{"compound": "CuSrSeF", "space_group": "P4/nmm, tetragonal", "method": "r2SCAN+rVV10", "volume per atom [Å³/atom]": 18, "measured": "volume 18.25 Å³/atom (diffraction)"}